First-principles data

Within PET-MAD-S 1.6 (machine-learned potential), LaPt4 in I4/mmm is found to have a volume of 19 Å³ per atom.
Ti8Ru5Ir in P1 was studied in PBEsol, where its volume equals 14 Å³ per atom.
Within SevenNet-l3i5+D3(BJ) (machine-learned potential), arsenious sulfide in C2 is found to have a volume of 22 Å³ per atom. In experiments on As2S3 (P21/c), the volume is 23.14 Å³/atom (diffraction).
Within r2SCAN, LaPtGa2Ge in Fmm2 is found to have a volume of 20 Å³ per atom.
Mn4Fe3NiGe4 in Imm2 was studied in SevenNet-0 (machine-learned potential), where its volume equals 12 Å³ per atom.
Within r2SCAN, BaSnO2 in Pmmn is found to have a volume of 24 Å³ per atom.
Mg5Pd4In4 in I4/m was studied in r2SCAN, where its volume equals 20 Å³ per atom.
Within PBEsol, V6RhNi in Pm-3 is found to have a volume of 13 Å³ per atom.
Within PBEsol, AuAg4 in R-3m is found to have a volume of 17 Å³ per atom.
Within r2SCAN, BeZnGe2As4 in I-4 is found to have a volume of 21 Å³ per atom.
Ba2AuO2Br in R-3m was studied in r2SCAN, where its volume equals 27 Å³ per atom.
Ti4Nb2CN5 in C2/m was studied in r2SCAN, where its volume equals 10 Å³ per atom.
KNaTlPO4 in I-4 was studied in HSE06, where its volume equals 16 Å³ per atom.
Within PET-MAD-S 1.6 (machine-learned potential), Y2VAsO8 in I-4 is found to have a volume of 12 Å³ per atom.
Within r2SCAN, Au5AgZn4 in P4/mmm is found to have a volume of 16 Å³ per atom.
Within PBEsol, SrNiCu2 in R-3m is found to have a volume of 19 Å³ per atom.